LDA run on Sr2ZrTiO6 (space group Amm2, #38) (remark: doubtful) finished: hole eff. mass (directional harmonic avg.) = 1.380 m0
PBEsol run on beta-MoGe2 (space group I4/mmm), -1% biaxial strain in the (001) plane finished: V/N = 14.6 Å^3/atom; vs expt.: unstrained MoGe2 (Pnma): volume 15.65 Å³/atom (diffraction)
HSEsol run on WV2MoO10, two-dimensional structure, +1% biaxial strain in its plane finished: CBM depth below vacuum = 5.10 eV
HSE06 run on CsLaZr2O6 (space group Amm2, #38), -3% uniaxial strain along [010] finished: computed direct band gap = 4.976 eV